Q: What does PET-OMat-S (machine-learned potential) give for HfTa4Ir5 (P4/mmm, No. 123)?
A: The elastic stiffness constant C44 is 93.88 GPa, the Poisson's ratio from the Hill-averaged bulk and shear moduli is 0.345, the isotropic aggregate V_P is 4.384 km/s, the transverse sound velocity v_t of the polycrystalline aggregate is 2.131 km/s and the Debye temperature from elastic wave velocities is 280.7 K.

Q: What does PBEsol give for Sc3Ag2Ga4 (C2/m) (remark: without LO-TO splitting)?
A: The top zone-centre optical mode is 242 cm-1.

Q: What does HSE06 give for the (100) Mg4NiO5 surface (C2/m, No. 12) (4.3-Å-thick slab)?
A: The max. atomic spin moment m_s is 1.396 μ_B.

Task: estimate the MS0 result for MnN2Cl2 (C2/m, No. 12) (remark: not the ground state).
Answer: theoretical widest DOS gap near the Fermi level E_F 2.936 eV and theoretical highest occupied to lowest unoccupied eigenvalue gap 2.936 eV

Q: What does SOGGA give for the neutral Nb vacancy (V_Nb) (next to 12 Co, 1 Mo and 3 Nb) in Nb3MoCo8 (P3m1, No. 156) (36-atom supercell)?
A: The N(E) within ~0.4 eV of E_F is 1.557 states/eV per atom, the spin polarisation of the electronic states near the Fermi level is -15.68 %, the total spin moment per cell is 20.88 μ_B and the max. atomic spin moment m_s is 1.182 μ_B.

Task: estimate the LDA result for the (100) Mg2AgGaS4 surface (I-42m, No. 121) (5.7-Å-thick slab).
Answer: ionisation energy 6.09 eV

Q: What does LDA give for dizirconium silicide (Zr2Si) (P-62m, No. 189)?
A: The average volume per atom is 18.8 Å³ per atom.
Experimentally, Zr2Si (I4/mcm) has a volume of 19.39 Å³/atom (diffraction).

Task: estimate the r2SCAN+rVV10 result for the (001) Ni3Si4 surface (C2/m, No. 12) (9.0-Å-thick slab).
Answer: N(E) within ~0.2 eV of E_F 0.249 states/eV per atom

Q: What does WC give for CdHgTe2 (Pmn21) (remark: doubtful: it includes the strain energy of another functional's geometry)?
A: The ΔH_f is -0.20 eV atom⁻¹.

Q: What does r2SCAN+SOC give for Ag2PdSn (P-6m2, No. 187)?
A: The N(E) within ~0.4 eV of E_F is 0.455 states/eV per atom.

Q: What does PBEsol give for Ti4Ir2Co (R-3m)?
A: The lowest Γ-point phonon frequency excluding acoustic modes (imaginary reported as negative) is 92.14 cm-1.

Task: estimate the PET-MAD-S 1.6 (machine-learned potential) result for Cu replacing Zn (Cu_Zn) (site 5 of 6) in Zn6STe5 (Pm, No. 6) (1 in every 12 substituted).
Answer: energy of substitution 1.13 eV

Task: estimate the HSE06 result for Lu substituting for W in WO3 (P4/nmm) (1 in 8).
Answer: theoretical widest DOS gap near the Fermi level E_F 1.707 eV, theoretical highest occupied to lowest unoccupied eigenvalue gap 0.000 eV, total spin moment per cell 2.997 μ_B and max. atomic spin moment m_s 1.201 μ_B
Measurements on undoped WO3 (phase not stated) find a band gap of 2.7 eV (indirect, approximate).

Task: estimate the r²SCAN result for the neutral Ti vacancy (V_Ti) (site 1 of 2) in Ti3ZnO (Cmcm, No. 63) (30-atom supercell).
Answer: N(E) within ~0.4 eV of E_F 0.672 states/eV per atom

Q: What does rev-vdW-DF2 give for Ta4SeS11 (Pm)?
A: The average volume per atom is 18.9 Å³ per atom.

Q: What does PBEsol give for the (100) K2CdSbH surface (P2_1/m, No. 11) (14.1-Å-thick slab)?
A: The electron affinity is 1.23 eV.